First-principles data

At the r²SCAN+rVV10 level, LaCuCdAs2 (space group P3m1) shows an average volume per atom of 23 Å3/atom. At the r2SCAN level, Lu7Pt4Ge6 (space group Fmmm) shows an average volume per atom of 20 Å3/atom. At the r2SCAN level, Re7CoN2 (space group P-6m2) shows an average volume per atom of 12 Å3/atom. According to r²SCAN+U, KI (space group Fm-3m) has an average volume per atom of 45 Å3/atom. As measured, it has a volume of 44.09 Å³/atom (diffraction). According to PBE, Li2TlS2 (space group I4/mmm) has an average volume per atom of 20 Å3/atom. According to r2SCAN, K2FeIO6 (space group R-3m) has an average volume per atom of 13 Å3/atom. According to r²SCAN+U, VF3 (space group I4/mcm) has an average volume per atom of 14 Å3/atom. Measurements on VF3 (R-3c) find a volume of 12.95 Å³/atom (diffraction). At the PBE level, EuPtSi3 (space group I4mm) shows an average volume per atom of 18 Å3/atom. According to PBE, HfReOs (space group Cmcm) has an average volume per atom of 17 Å3/atom. At the r2SCAN level, K2Al2O3F2 (space group C2/m) shows an average volume per atom of 15 Å3/atom. At the r2SCAN level, LaY3Be2O8 (space group P21) shows an average volume per atom of 11 Å3/atom. According to r2SCAN, KLi2Sb (space group R-3m) has an average volume per atom of 28 Å3/atom. At the r2SCAN level, ZrNbGa (space group P4/nmm) shows an average volume per atom of 19 Å3/atom. At the PBE level, Rb4ZnO3 (space group C2/c) shows an average volume per atom of 24 Å3/atom. According to r²SCAN+D4, Mo2TeBr5 (space group C2/m) (no spin) has an average volume per atom of 27 Å3/atom. At the r2SCAN level, Os4Ir (space group R3m) shows an average volume per atom of 14 Å3/atom. At the r²SCAN+U level, FeNbV2O8 (space group Immm) shows an average volume per atom of 10 Å3/atom. According to r2SCAN, Li2ZrF6 (space group P42/mnm) has an average volume per atom of 12 Å3/atom. Experimentally, Li2ZrF6 (P-31m) has a volume of 11.09 Å³/atom (diffraction). According to PBE, CsFeO2 (space group Ima2) has an average volume per atom of 19 Å3/atom. According to r²SCAN+rVV10, Ac2MgZn3Ge4 (space group P-4m2) has an average volume per atom of 21 Å3/atom. At the PBE level, Eu3S2F4 (space group I4/mmm) shows an average volume per atom of 17 Å3/atom. At the r²SCAN+rVV10 level, Ba2ZnSb2 (space group Ibam) shows an average volume per atom of 36 Å3/atom. Experimentally, it has a volume of 35.37 Å³/atom (200 K, diffraction). According to r2SCAN, SrAu4Cd2 (space group I4/mmm) has an average volume per atom of 21 Å3/atom. According to r²SCAN+U, MgFeSn2O6 (space group P1) has an average volume per atom of 12 Å3/atom.